We ran DFT (r2SCAN) on neutral bromine on the silver site (4-fold site) in CsAgBr₂Cl [#139] (30-atom host supercell, chemical potentials taken from the elemental phases) and found that its formation energy is 1.68 eV.
We ran DFT (r2SCAN) on Ca₂MnSbO₆ [#12] (remark: not the ground state) and found that its lattice constant a is 9.639 Å, its lattice constant b is 5.398 Å and its lattice constant c is 5.394 Å.
We ran optB86b-vdW on a gold dopant on a nickel site (site 1 of 2) in calcium nickel oxide CaNi₄O₈ [#166] (1/8 substitution) (remark: doubtful: it includes the strain energy of another functional's geometry) and found that its substitution energy is 3.87 eV.
When intermetallic Ca₄Zn₂Al [#166] is calculated with PET-MAD-S 1.6 (machine-learned potential), the lowest optical phonon at the zone centre (negative if imaginary) is 85.09 cm⁻¹.
We ran r2SCANh on BaCa3Zn2N2Sb2 [Pm] and found that its calculated band gap is 0.97 eV.
We ran DFT (r2SCAN) on Al₆S₂OSe₆ [#44] and found that its hole mass (harmonic mean over directions) is 1.982 m_e and its energy of mixing from Al2SSe2 and Al2OSe2 in the Imm2 structure is 0.668 meV/atom.
We ran hybrid DFT (HSE06) on the (100) facet of gallium aluminum phosphide Ga₃Al₂P₅ [#5] (slab thickness = 4.3 Å) and found that its electron affinity is 3.91 eV.
When intermetallic Pd₂CuIn₄ (101̄1) [#166] (slab thickness = 3.6 Å) is calculated with hybrid DFT (HSE06), the work function is 3.93 eV.
We ran DFT-LDA on Co [Fm-3m] and found that its density of states within about 0.4 eV of the Fermi level is 1.294 states/eV per atom, its spin polarisation near the Fermi level is -43.22 % and its largest spin moment on one atom is 1.626 μB. As measured, Co (cubic close-packed (fcc), nanocrystalline, Fm-3m) has an ordered moment of 1.8 μB (film, 21.6 nm, for Co, 300 K, SQUID magnetometry).
When an antimony dopant on a phosphorus site (site 1 of 5) in In₅AlP₅As [#8] (1/15 substitution) is calculated with DFT (r2SCAN), the lattice constant a is 13.82 Å, the lattice constant b is 4.174 Å, the lattice constant c is 11.82 Å, the mean distance from the doped site to its 4 nearest neighbours is 2.709 Å and the change in volume per atom is 1.917 %.
When intermetallic MgSc₅Ni₄ (110) [#123] (slab thickness = 6.7 Å) is calculated with HISS, the work function is 3.49 eV.
We ran DFT (PBEsol) on intermetallic Mg₅ZnGa₄ (110) [#123] (slab thickness = 7.0 Å) (remark: doubtful) and found that its density of states within about 0.2 eV of the Fermi level is 0.402 states/eV per atom.
We ran rev-vdW-DF2 on the niobium selenide Nb₅Se₂ [#139] and found that its density of states within about 0.4 eV of the Fermi level is 0.734 states/eV per atom.
When intermetallic WRu₂Zn (110) [#123] (slab thickness = 6.5 Å) is calculated with vdW-DF3-opt1 (remark: doubtful: it includes the strain energy of another functional's geometry), the surface energy is 2.66 J/m².
We ran hybrid DFT (HSE06) on rock-salt aluminum nitride and found that its calculated band gap is 6.07 eV. Experiment gives AlN (wurtzite, P63mc) a band gap of 6.2 eV (298 K).
When a 2D sheet of hafnium titanium sulfide Hf₃TiS₈ [#166] (2-layer slab) is calculated with r2SCAN+D3(BJ), the ionization potential is 6.55 eV.
We ran DFT (r2SCAN) on intermetallic ZrPt₃Al₂ [#194] and found that its density of states within about 0.4 eV of the Fermi level is 0.365 states/eV per atom.
We ran PET-MAD-S 1.6 (machine-learned potential) on La₂Ru₄AlIn₃B₂ [#107] and found that its formation energy is -0.51 eV per atom.
We ran hybrid DFT (HSE06) on a neutral titanium vacancy defect (8-fold site) in intermetallic Ti₃Mo₂Ni [#123] (24-atom host supercell, chemical potentials taken from the elemental phases) (remark: doubtful: it includes the strain energy of another functional's geometry) and found that its formation energy is 4.10 eV.
When Ba₂CaSeO₆ [#225] is calculated with DFT (PBEsol), the calculated smallest direct gap is 2.436 eV.
When the calcium copper platinum germanide CaCuPtGe₂ [#119] is calculated with rev-vdW-DF2, the density of states within about 0.4 eV of the Fermi level is 0.444 states/eV per atom.
When Mg₂Zn₂SSeTe₂ [#81] is calculated with vdW-DF2 (remark: doubtful: it includes the strain energy of another functional's geometry), the formation energy is -0.95 eV per atom.
We ran SCAN on Ge2SeTe [Pmc21] (remark: doubtful: it includes the strain energy of another functional's geometry) and found that its formation energy is -0.07 eV per atom.
We ran hybrid DFT (HSE06) on Y₃Ge₂Si₂ (001) [#12] (slab thickness = 6.7 Å) and found that its calculated band gap is 0.00 eV.